Formula, Symmetry, System, observed, Functional, Remark, Calculated electronic band gap [eV]
SrAlGa4 intermetallic, P6/mmm, -, -, HISS, -, 0.00
Tl7Sn3 intermetallic, C2/m, -, -, DFT-HSE06, -, 0.00
HCl, Cmc21, at 1 GPa, -, r²SCAN+D4, -, 6.46
Gd2Si2O7 (gadolinium disilicate), C2/m, "+1.5% biaxial strain in (100), no Poisson relaxation", -, DFT-HSE06, -, 6.21
DyPtSi3 (dysprosium platinum silicide), I4mm, -, -, LDA+U, -, 0.00
AgCu2InS4, I-42m, -, -, HSE12s, -, 0.00
In5As4Sb, I-4, under +2.4% shear between [001] and [110], -, DFT (LDA), -, 0.00
KBiO2, C2/c, +1% biaxial strain in the (010) plane, -, DFT-HSE06, -, 2.70
A15 Mo3Sn, -, -, -, r²SCAN-L, -, 0.00
Ba3SiO, Imma, 4.5 GPa, "Ba3SiO (orthorhombic inverse perovskite, Pnma) at ambient pressure: band gap = 0.62 eV (ceramic, 300 K, diffuse reflectance)", DFT-r2SCAN, doubtful: the gap is so narrow that the bands may be crossed or inverted, 0.12
MgZnS2 (magnesium zinc sulfide), I-42d, -, -, DD-r²SCANH, -, 4.78
RbKBr2 (rubidium potassium bromide), Fm-3m, -, -, revPBE0, -, 5.84
MgSnO3 (magnesium metastannate), Pnma, -, "MgSnO3 (phase not stated): optical gap = 3.38 eV (film, direct allowed, spray-deposited from 1:1 Mg:Sn solution, annealed at 500 C, Tauc plot)", DFT-r2SCAN, -, 3.03
Nb4MoN5 (niobium molybdenum nitride), Amm2, -, -, DFT-HSE06, -, 0.00
MgSeO4 (magnesium selenate), Cmcm, -, -, TASK, -, 5.13
Nb2MoO8 (niobium molybdenum oxide), P1, -, -, DFT-HSE06, -, 3.27
4H-gallium monoselenide, -, -1% axial strain in the [11-20] direction, "GaSe (P63mc): band gap = 3.0 eV (film, 2 layers, 77 K, scanning tunnelling spectroscopy)", RS-DDH, -, 2.00
NaCa2PO, P4/mmm, -, -, DFT-HSE06, -, 1.84
LaVO4 (lanthanum orthovanadate), P2/c, same cell size and shape as LaTaO4, "unstrained LaVO4 (monoclinic monazite, P21/c): band gap = 3.4 eV (powder, 300 K, diffuse reflectance)", DFT-PBEsol, -, 2.08
Zr2SSeTe2, P3m1, -, -, HSE06+D3(BJ), -, 0.00
Fr2NaGaClF5, I4mm, -, -, r²SCANh, -, 5.75
Ga3AlN4 (gallium aluminum nitride), R3m, -, "Ga3AlN4 (alloy, P63mc): band gap = 3.95 eV (film, 106 nm, 300 K, spectroscopic ellipsometry)", DFT-PBEsol, -, 2.11
Cu2AlS3 (copper aluminum sulfide), Cm, -, -, DFT-HSE06, -, 0.00
RuTiAl intermetallic, I4mm, -, -, PBEsol+DMFT, -, 0.00
Pb2Hg4Se3S3, P1, +3% (001) biaxial strain, -, DD-r²SCANH, -, 2.08
Cu2Sb, Fm-3m, -, "Cu2Sb (P4/nmm): band gap = 0 eV (a metal, no gap)", DFT-HSE06, -, 0.00
Pb3Ge3S2Se2Te2, Cm, same cell size and shape as Sn3Ge3S2Se2Te2, -, GW (G₀W₀@r²SCAN), -, 0.64
Ca4RuN4 (calcium ruthenium nitride), P-1, -, -, DFT-HSE06, -, 0.89
CePdAs (cerium palladium arsenide), P63/mmc, -, -, DFT-HSE06, -, 0.00
Rb2I2BrCl3, R3m, -, -, HISS, -, 3.48
NaTl3Br4 (sodium thallium bromide), Cmmm, "uniaxially strained by +3% along [010], zero transverse strain", -, LAK, -, 2.55
FrOsF6, R-3m, -, -, optB86b-vdW, -, 1.26